Simulation summary

DFT (PBEsol) gives AlCuO2 (space group P63/mmc) (on the lattice of ScCuO2) a static k value of 16.3. When unstrained AlCuO2 (R-3m) is measured, the static permittivity is 5.5 (single crystal, along c, polarized infrared reflectance).
MACE-MPA-0 (machine-learned potential) predicts that ordered Hf₀.₄Zr₀.₆S₂ (space group #139) has a lowest zone-centre optic mode frequency (negative when imaginary) of -69.96 cm⁻¹.
DFT (PBEsol) predicts that BaAg2Pb (space group R-3m) (-1% uniaxial strain along [0001]) has a density of states N(E) averaged over approximately EF ± 0.2 eV of 0.306 states/eV per atom, an average electron speed at the Fermi level of 6.799 10⁵ m/s and a uniaxial stress (tension positive) of -0.383 GPa.
revPBE gives Li₃In (space group #225) an elastic stiffness coefficient c44 of 28.22 GPa, a Poisson's ratio (Voigt–Reuss–Hill average) of 0.237, a longitudinal sound speed in the polycrystalline material of 3.852 km s⁻¹, a transverse sound velocity vt of the polycrystalline aggregate of 2.261 km s⁻¹ and a Debye temperature (elastic) of 278.6 K.
DFT (PBE) predicts that Nb₂W₅ (space group #12) has a density of states N(E) averaged over approximately EF ± 0.2 eV of 0.422 states/eV per atom.
GLLB-SC predicts that ZrF4 (space group P2/c) (remark: doubtful) has a me* of 5.75 m₀.
PW91 predicts that InGaAlN3 (space group P3m1) has a me* of 0.12 m₀.
DFT (PBEsol) predicts that anatase TiO2 (space group I41/amd) (+1.5% biaxial strain in the (001) plane) has a lowest zone-centre optic mode frequency (negative when imaginary) of 110.5 cm⁻¹, an orientationally averaged electronic relative permittivity εr,∞ of 6.770, a n_avg (long-wavelength limit, mean over directions) of 2.602 and a birefringence n∥ − n⊥ relative to the optic axis of -0.099. Experiment gives unstrained TiO2 (anatase, I41/amd) an electronic permittivity of 6.25 (single crystal, from square of refractive index), a refractive index of 2.55 (powder) and a size of the birefringence of 0.07 (single crystal, at 589 nm).
mBJ predicts that Tl₆SeO₆ (space group #148) (in the unit cell of Tl₆TeO₆) has a me* of 0.53 m₀.
PW91 predicts that a sheet of GeSSe (+1.5% in-plane biaxial strain) (remark: doubtful) has an EA of 6.07 eV.
r2SCAN+D3(BJ) gives rock-salt MgO an average volume per atom of 9.2 Å^3/atom. As measured, MgO (Fm-3m) has a volume of 9.34 Å³/atom (diffraction).
DFT (LDA) gives Zr₂InN₂ (space group #139) (at 2 gigapascals) a density of states N(E) averaged over approximately EF ± 0.2 eV of 0.459 states/eV per atom.